Computed values

YCoIn5 [P4/mmm] / PBEsol / ab-plane electron-phonon resistivity at room temperature: 10.65 micro-ohm cm / ρ$_{ph}$(300 K) along c: 18.84 micro-ohm cm / EPC constant λ: 0.205 / electronic mean free path at room temperature: 15.23 nm
NaHSe [Cc] / r²SCAN / mean electronic dielectric constant ε$_{∞}$: 2.709 / mean long-wavelength refractive index: 1.646
CdSn$_{2}$As$_{2}$ [R$\bar{3}$m], +1.5% shear, axes [11$\bar{2}$0] and [1$\bar{1}$00] / SevenNet-0 (machine-learned potential) / lowest zone-center optical phonon frequency (negative if imaginary): 37.03 cm-1
Pd2InAl [P4/mmm] / r²SCAN / unit-cell edge length a: 3.070 Å / lattice parameter c: 6.722 Å / density: 9.297 g/cm³ / mean nearest-neighbour (NN) spacing: 2.684 Å / minimum pair distance r$_{min}$ around Pd sites: 2.617 Å
MgCdHgTe$_{3}$ [P$\bar{4}$m2] / r²SCAN / E$_{form}$: -0.60 eV/atom
InGa$_{7}$Se$_{6}$S$_{2}$ [P3m1], under uniaxial strain of +1% in the [11$\bar{2}$0] direction / rVV10 / lowest zone-center optical phonon frequency (negative if imaginary): 12.26 cm-1
In$_{4}$AlAs$_{5}$ [R3m] / r²SCANh / volume per atom: 27.1 A^3/atom
CsRbAuP [P2$_{1}$/m] / r²SCAN+D3(BJ)-ATM (remark: doubtful) / mean electronic dielectric constant ε$_{∞}$: 6.139 / mean long-wavelength refractive index: 2.478
LiZrRhPb [F$\bar{4}$3m] / PBEsol / bulk modulus B: 127 GPa
MgZn$_{5}$Se$_{4}$Te$_{2}$ [P3m1] / r²SCAN / density: 5.042 g/cm³ / mean nearest-neighbour (NN) spacing: 2.493 Å / unit-cell edge length a: 4.144 Å / lattice parameter c: 20.43 Å / mean distance d$_{avg}$ of the 4 nearest atoms from the Zn site: 2.531 Å
NaC$_{2}$N$_{2}$Br [C2/m] / r²SCAN / volume per atom: 18.1 A^3/atom
Hf$_{2}$W$_{2}$CN$_{2}$ [Imm2] / PBEsol / lowest zone-center optical phonon frequency (negative if imaginary): 84.02 cm-1
rubidium iodate (RbIO$_{3}$) [R3c] / optPBE-vdW / volume per atom: 19.1 A^3/atom; vs experimental value: RbIO3 (Pm-3m): volume 18.47 Å³/atom (diffraction)
CoAg$_{2}$SnSe$_{4}$ [I$\bar{4}$] / PBEsol (remark: not the ground state) / magnetization M: 0.35 Bohr magnetons per atom
PdNi$_{2}$In [P4/mmm] / PBEsol / c$_{12}$: 151.0 GPa / c$_{13}$: 149.3 GPa / c$_{33}$: 207.2 GPa / c$_{44}$: 98.37 GPa / largest atomic spin magnetic moment: 0.289 μ_B / ν$_{VRH}$: 0.334
BaCu [Cmcm] / PBEsol / density of states N(E) averaged over approximately E$_{F}$ ± 0.2 eV: 0.681 states/eV per atom / average Fermi velocity: 4.180 10⁵ m/s / isotropically averaged Drude plasma energy: 3.526 eV / direction-averaged ρλ: 19.33 10⁻¹⁶ Ω m²